Q: What does r2SCAN give for monoclinic GaInS₂ (space group P2/m, No. 10)?
A: The calculated band gap is 2.02 eV.

Task: estimate the r2SCAN result for orthorhombic RhNiP (space group Pnma, No. 62).
Answer: calculated band gap 0.00 eV

Q: What does HSE06 give for orthorhombic SnNaRbSe₂ (space group Pnma, No. 62)?
A: The calculated band gap is 0.80 eV.

Task: estimate the r2SCAN+rVV10 result for Cs2BaSrI6 (space group P21/m).
Answer: calculated band gap 3.88 eV

Task: estimate the r2SCAN+U+rVV10 result for beta-FeKSiO₄.
Answer: calculated band gap 3.44 eV

Task: estimate the HSE06 result for orthorhombic PtBe₂Cs₂Se₄ (space group Cmc2₁, No. 36).
Answer: calculated band gap 2.48 eV

Task: estimate the PBE result for SrCaCu2O4 (space group I-42m).
Answer: calculated band gap 0.00 eV

Task: estimate the HSE06 result for tetragonal AlInLi₂S₄ (space group I4̄, No. 82).
Answer: calculated band gap 4.08 eV

Q: What does r2SCAN+rVV10 give for tetragonal HgFr₂GeTe₄ (space group I4̄2m, No. 121)?
A: The calculated band gap is 0.72 eV.

Task: estimate the r2SCAN+rVV10 result for tetragonal Mn₂HgTe₂ (space group I4/mmm, No. 139).
Answer: calculated band gap 1.01 eV

Measurements on KSbS2 (C2/c) find a band gap of 1.67 eV (polycrystal, 300 K, database entry flagged as not calculated).
Task: estimate the HSE06 result for KSbS2 (space group C2/c).
Answer: calculated band gap 2.30 eV

Q: What does r2SCAN give for rhombohedral Al₉Sr₅ (space group R3̄m, No. 166)?
A: The calculated band gap is 0.00 eV.